Computed values

[PET-MAD-S 1.6 (machine-learned potential)] B2 MgSc [Pm-3m], -2% uniaxial strain along [110]: mean atomic volume = 23.1 Å³/atom
[MACE-MPA-0 (machine-learned potential)] CuInSSe [Pmm2]: mean atomic volume = 23.6 Å³/atom
[BLYP] chalcopyrite AgGaS2 [I-42d], at 1 GPa: mean atomic volume = 23.1 Å³/atom; vs observed: AgGaS2 (I-42d) at ambient pressure: volume 21.30 Å³/atom (diffraction)
[DFT (PBE)] alpha-NiS [P63/mmc]: mean atomic volume = 13.4 Å³/atom; vs observed: volume 13.60 Å³/atom (diffraction)
[DFT (PBE)] D022 Al3Ta: mean atomic volume = 15.9 Å³/atom; vs observed: volume 15.75 Å³/atom (293 K, diffraction)
[PBE+D3(BJ)] β-Sb2Te3 [C2/m]: mean atomic volume = 30.8 Å³/atom; vs observed: Sb2Te3 (R-3m): volume 31.97 Å³/atom (302 K, diffraction)
[DFT (PBEsol)] TaNbSb2 [Imm2]: mean atomic volume = 20.7 Å³/atom
[MACE-MPA-0 (machine-learned potential)] AlFe2InSc4 [Pmmm]: mean atomic volume = 18.1 Å³/atom
[DFT (PBEsol)] CdMg2O6Zn3 [Cm]: mean atomic volume = 12.5 Å³/atom
[r2SCAN meta-GGA] NiSn2Zn [P-3m1], -2% biaxial strain parallel to (0001): mean atomic volume = 18.5 Å³/atom
[GFN1-xTB (tight binding)] In3AuP4 [Pmmm] (remark: doubtful: it relaxed to a cell whose proportions differ from the given one's by over 8%): mean atomic volume = 19.2 Å³/atom
[r2SCAN meta-GGA] B1 CNb: mean atomic volume = 11.2 Å³/atom; vs observed: volume 11.16 Å³/atom (diffraction)
[DFT (PBE)] BiIn3Ni8 [P-6m2], at a pressure of 6 GPa: mean atomic volume = 13.9 Å³/atom
[PBE+U] Fe2NiO8P2 [P21/c]: mean atomic volume = 11.8 Å³/atom
[PET-OMat-S (machine-learned potential)] S3SeZn4 [Cmmm]: mean atomic volume = 17.4 Å³/atom
[optB88-vdW] Lu2YN3 [Immm]: mean atomic volume = 13.8 Å³/atom
[DFT (PBE)] C6Ga [P6/mmm]: mean atomic volume = 14.5 Å³/atom
[PBE+D3] As4GaIn3 [P-43m], uniaxial strain ∥ [111]: -0.8%: mean atomic volume = 27.2 Å³/atom
[PET-MAD-S 1.6 (machine-learned potential)] cementite-type CNi3, uniaxial strain ∥ [001]: +3.6%: mean atomic volume = 9.2 Å³/atom
[DFT (PBE)] AsTe4V [Cmmm], at a pressure of 0.5 GPa: mean atomic volume = 29.6 Å³/atom
[SCAN] BGaP2 [P3m1]: mean atomic volume = 15.9 Å³/atom
[DFT (PBE)] Al3GaIn2N6 [P31m], uniaxial strain ∥ [0001]: -1.2%: mean atomic volume = 12.4 Å³/atom
[BLYP] CdS2Zn [P-4m2]: mean atomic volume = 24.5 Å³/atom
[GFN1-xTB (tight binding)] AsB [P63/mmc], +3% biaxial strain parallel to (0001): mean atomic volume = 18.1 Å³/atom; vs observed: unstrained AsB (F-43m): volume 13.63 Å³/atom (diffraction)